Computed values

DFT (PBE) run on Mn3MgLi2O8 (R-3m, rhombohedral), vanadium incorporated on the Mn sublattice, 1 in 6 finished: a-axis length = 5.779 angstrom, cell length c = 14.69 angstrom, doped-site bond distance d_avg, averaged over the 6 nearest neighbours = 1.934 angstrom, atomic volume change ΔΩ/Ω0 = 0.485 %
DFT (PBEsol) run on TiSrBaO4 (I4mm, tetragonal) finished: a-axis length = 3.933 angstrom, cell length c = 12.92 angstrom, calculated density = 5.597 g/cm^3, nearest-neighbor distance averaged over all atoms = 2.152 angstrom, smallest interatomic separation = 1.950 angstrom
DFT (PBE) run on ordered KBr0.5I0.5 (P4/mmm, tetragonal), S incorporated on the Br sublattice, 1 in 8 finished: a-axis length = 4.199 angstrom, cell length c = 8.269 angstrom, doped-site bond distance d_avg, averaged over the 8 nearest neighbours = 3.529 angstrom, atomic volume change ΔΩ/Ω0 = -0.732 %
DFT (PBEsol) run on IrNi3Si4 (Pm, monoclinic) finished: a-axis length = 5.194 angstrom, unit-cell parameter b = 3.345 angstrom, cell length c = 5.746 angstrom
DFT (PBE) run on PdTiGe (P-62m, hexagonal) finished: a-axis length = 6.653 angstrom, cell length c = 3.724 angstrom, calculated density = 7.919 g/cm^3, nearest-neighbor distance averaged over all atoms = 2.583 angstrom, smallest interatomic separation = 2.498 angstrom [measured: a = 6.603, c = 3.7 Å (X-ray diffraction)]
DFT (PBEsol) run on zinc-blende MgSe finished: a-axis length = 5.937 angstrom
PBE+D3(BJ) run on TiSSe (P3m1, trigonal), Br incorporated on the Se sublattice (site 3 of 3), 1 in 12 finished: a-axis length = 3.421 angstrom, cell length c = 17.32 angstrom, doped-site bond distance d_avg, averaged over the 3 nearest neighbours = 2.626 angstrom, atomic volume change ΔΩ/Ω0 = 1.081 %
DFT (PBEsol) run on VTa3O10 (Pm, monoclinic), F incorporated on the O sublattice (site 1 of 10), 2.5% F finished: a-axis length = 3.857 angstrom, unit-cell parameter b = 3.820 angstrom, cell length c = 12.70 angstrom, doped-site bond distance d_avg, averaged over the 2 nearest neighbours = 2.091 angstrom, atomic volume change ΔΩ/Ω0 = 0.313 %
DFT-LDA run on SrAg2Sn2 (I4/mmm) finished: a-axis length = 4.603 angstrom, cell length c = 11.26 angstrom, calculated density = 7.525 g/cm^3, nearest-neighbor distance averaged over all atoms = 2.876 angstrom, smallest interatomic separation = 2.710 angstrom [measured: a = 4.67, c = 11.73 Å (single crystal, single-crystal X-ray diffraction)]
DFT (PBE) run on YLaO3 (Cm, monoclinic), N incorporated on the O sublattice (next to 1 La and 2 Y), 5.56% N finished: a-axis length = 13.71 angstrom, unit-cell parameter b = 3.789 angstrom, cell length c = 9.178 angstrom, doped-site bond distance d_avg, averaged over the 3 nearest neighbours = 2.360 angstrom, atomic volume change ΔΩ/Ω0 = 0.745 %
r2SCAN meta-GGA run on ordered Zr0.75Hf0.25O2 (Pmm2, orthorhombic) finished: a-axis length = 3.593 angstrom, unit-cell parameter b = 7.184 angstrom, cell length c = 5.212 angstrom
DFT (PBEsol) run on TaLaMg2O6 (R-3, rhombohedral), Y incorporated on the La sublattice, 1 in 4 finished: a-axis length = 5.532 angstrom, cell length c = 14.24 angstrom, doped-site bond distance d_avg, averaged over the 6 nearest neighbours = 2.288 angstrom, atomic volume change ΔΩ/Ω0 = -1.441 %
DFT (PBEsol) run on MoV2NbO6 (R3, rhombohedral), Zr incorporated on the Nb sublattice, 1 in 4 (remark: doubtful) finished: a-axis length = 4.883 angstrom, cell length c = 15.12 angstrom, doped-site bond distance d_avg, averaged over the 6 nearest neighbours = 2.097 angstrom, atomic volume change ΔΩ/Ω0 = 1.019 %
DFT (PBEsol) run on CuK5Sb2 (R-3m, rhombohedral), Pb incorporated on the Cu sublattice, under +1.2% of biaxial strain in the (0001) plane (on the ordered crystal's own axes), 14.3% Pb finished: a-axis length = 5.961 angstrom, cell length c = 27.89 angstrom, doped-site bond distance d_avg, averaged over the 2 nearest neighbours = 2.944 angstrom, atomic volume change ΔΩ/Ω0 = 0.304 %
DFT (PBE) run on ScInAl2O6 (R3) finished: a-axis length = 5.151 angstrom, cell length c = 13.45 angstrom, calculated density = 4.994 g/cm^3, nearest-neighbor distance averaged over all atoms = 1.940 angstrom, average bond length from Al to its 6 closest atoms = 1.954 angstrom
DFT (PBEsol) run on ordered Cd0.5Zn0.5Te (P3m1, trigonal), Al incorporated on the Zn sublattice, under +1.5% of biaxial strain in the (0001) plane, 1 in 9 finished: a-axis length = 4.476 angstrom, cell length c = 7.278 angstrom, doped-site bond distance d_avg, averaged over the 4 nearest neighbours = 2.705 angstrom, atomic volume change ΔΩ/Ω0 = 0.102 %
DFT (PBEsol) run on Zn3CoO4 (Pm, monoclinic) finished: a-axis length = 5.212 angstrom, unit-cell parameter b = 3.206 angstrom, cell length c = 5.589 angstrom
DFT (PBE) run on Cu3SbSe4 (I-42m, tetragonal), Cd incorporated on the Cu sublattice (site 1 of 2), 16.7% Cd finished: a-axis length = 5.837 angstrom, cell length c = 11.59 angstrom, doped-site bond distance d_avg, averaged over the 4 nearest neighbours = 2.672 angstrom, atomic volume change ΔΩ/Ω0 = 5.222 %
DFT (PBEsol) run on Sc3In2N5 (C2/m) finished: a-axis length = 10.56 angstrom, unit-cell parameter b = 3.227 angstrom, cell length c = 7.871 angstrom, β (conventional cell) = 119.4 degrees
DFT (PBEsol) run on HgTe (F-43m) finished: a-axis length = 6.517 angstrom, calculated density = 7.876 g/cm^3, nearest-neighbor distance averaged over all atoms = 2.822 angstrom, smallest interatomic separation = 2.822 angstrom [measured: a = 6.462 Å (zincblende, 298 K), density = 8.09 g/cm³ (coloradoite, calculated from X-ray cell)]
DFT (PBE) run on In2AlGa5 (Fmmm), Hg substituting for Ga (12-fold site), 20% Hg finished: a-axis length = 6.289 angstrom, unit-cell parameter b = 8.636 angstrom, doped-site bond distance d_avg, averaged over the 12 nearest neighbours = 3.103 angstrom, atomic volume change ΔΩ/Ω0 = 4.139 %
DFT (PBEsol) run on ordered AlP0.5As0.5 (R3m, rhombohedral), under +1.2% of biaxial strain in the (0001) plane ({111} on the underlying cubic axes) finished: a-axis length = 3.989 angstrom, cell length c = 19.21 angstrom
DFT (PBEsol) run on MoW2N3 (Amm2, orthorhombic), P incorporated on the N sublattice (next to 4 Mo and 2 W), under +1% of biaxial strain in the (001) plane ({10-10} on the underlying hexagonal axes), 16.7% P finished: a-axis length = 2.890 angstrom, unit-cell parameter b = 2.875 angstrom, cell length c = 15.44 angstrom, doped-site bond distance d_avg, averaged over the 6 nearest neighbours = 2.312 angstrom, atomic volume change ΔΩ/Ω0 = 5.000 %
PBE+D3(BJ) run on ordered Sb2S1.5Se1.5 (Pm, monoclinic) finished: a-axis length = 11.14 angstrom, unit-cell parameter b = 3.915 angstrom, cell length c = 11.39 angstrom